Ca6SO2Br6 (P-31m, No. 162) by HSE06+D3(BJ) => CBM effective mass 0.72 m_e
ordered Al0.5Ga0.5 (Cmcm, No. 63) by HSE06 hybrid DFT (remark: doubtful: it relaxed to a cell whose proportions differ from the given one's by over 8%) => wavenumber of the lowest-lying optical phonon at the Brillouin zone centre (negative if imaginary) -65.61 cm⁻¹
MoNi5 (Cmmm, No. 65) by SevenNet-0 (machine-learned potential) => formation enthalpy -0.12 eV atom⁻¹
V5Te2 (I4/mmm) by DFT-LDA => mean density of states in a window of roughly ±0.2 eV centred on EF 0.992 states/eV per atom
MgY2Se4 (Ama2, No. 40) by DFT (PBEsol) (remark: doubtful) => unit-cell edge length b 8.286 Å
NbCo4Ge3 (I4/mmm, No. 139) by rMS-RPBEl (remark: doubtful: it includes the strain energy of another functional's geometry) => formation enthalpy -0.19 eV atom⁻¹
In2BiSe (Fd-3m, No. 227) by DFT (PBEsol) => mean density of states in a window of roughly ±0.4 eV centred on EF 0.488 states/eV per atom, highest Gamma-point phonon wavenumber of the calculated cell 121.5 cm⁻¹, total-energy difference E − E(ordered C2/m) 33.16 meV atom⁻¹
NaAlO2 (P63/mmc, No. 194) by HSE06 hybrid DFT => average volume per atom 11.1 Å3/atom
2H-MoTe2 (P63/mmc, No. 194), +1.5% biaxial strain in the (11-20) plane by r2SCAN+rVV10 => average volume per atom 26.3 Å3/atom; vs measured: unstrained MoTe2 (P63/mmc): volume 24.96 Å³/atom (diffraction)
Hf4Ni3 (P6/mmm, No. 191) by DFT (PBEsol) => average volume per atom 15.9 Å3/atom
ordered Al2Te1.5Se1.5 (Cm, No. 8), on the lattice of Al4Te3S3 by HSE06 hybrid DFT => theoretical minimum direct energy gap 2.951 eV
Ca3Hg2AsP3 (Cm) by DFT-LDA => formation enthalpy -0.77 eV atom⁻¹